Computed values

hexagonal LaAuSn [P6<sub>3</sub>mc] was studied in PET-MAD-S 1.6 (machine-learned potential), where its V/N equals 26.6 A^3/atom.
In experiments on Mg3BN3 (P63/mmc), the volume is 12.46 Å³/atom (diffraction). Mg3BN3 [P63/m] was studied in GGA-PBEsol, where its V/N equals 10.1 A^3/atom.